Compound	Space group	Case	Functional	Remark	V/N [Å3/atom]	experiment
NaBi2	Fd-3m	-	r2SCAN+rVV10	-	34	-
MgGeN2	P3m1, no. 156	-	PBE	-	12	-
Fe14CoNi	Cmmm, no. 65	-1% (001) biaxial strain	PBE	-	11	-
Sr2ZrNbO6	P4/mmm, no. 123	-	PBE	-	14	-
SrFeO2	P4/mmm, no. 123	-	SevenNet-l3i5 (machine-learned potential)	-	14	volume = 13.84 Å³/atom (diffraction)
La2GaAlO6	R-3, no. 148	-	PBEsol	-	11	-
BaZrAu4Al4	P4mm, no. 99	at 8 GPa	MACE-MPA-0 (machine-learned potential)	-	19	-
Pb2ZrHfO6	P4/mmm, no. 123	at 6 GPa	PBE	-	14	-
Ag2Co2AlGaO6	Pmm2, no. 25	-	CHGNet 0.3.0 (machine-learned potential)	not the ground state; doubtful: it relaxed to a cell whose proportions differ from the given one's by over 8%	12	-
antifluorite Rb2S	Fm-3m	at 2 GPa	PBE+D3(BJ)	-	35	Rb2S (Fm-3m) at ambient pressure: volume = 37.31 Å³/atom (diffraction)
CdHgSSe	R3m, no. 160	[0001] axis strained uniaxially by -1.5%	PBE	-	28	-
Bi4O3Se3	C2, no. 5	-	r2SCAN+D3(BJ)-ATM	-	24	-
InAl2BN4	Cm, no. 8	-	PET-MAD-S 1.6+D3(BJ) (machine-learned potential)	-	10	-
AgAuSn8	C222	-	SevenNet-0 (machine-learned potential)	doubtful: it relaxed to a cell whose proportions differ from the given one's by over 8%	27	-
AuCu2Sn3	Cm	-0.75% biaxial strain in the (001) plane	r2SCAN	-	20	-
YInGaSb3	C2/m, no. 12	-	PBE	-	28	-
AlBN2	R3m, no. 160	-	PBE	-	8	-
CaOsO2Se	P4/mmm	at 3 GPa	MACE-MPA-0 (machine-learned potential)	-	16	-
CsCl-type GdZn	-	at 4 GPa	CHGNet 0.3.0 (machine-learned potential)	-	22	GdZn (Pm-3m) at ambient pressure: volume = 23.68 Å³/atom (diffraction)
Al2PAs	P3m1, no. 156	-	SevenNet-l3i5 (machine-learned potential)	-	22	-
C14 ScRu2	-	+0.75% (10-10) biaxial strain	PBEsol	-	16	-
CoZnO2	P-4m2, no. 115	-	rigid-ion Morse (force field)	-	12	-
MoCu	R-3m	-	SevenNet-0 (machine-learned potential)	-	14	-
Be	P63/mmc	-	PET-OMAD-S (machine-learned potential)	-	8	volume = 8.11 Å³/atom (diffraction)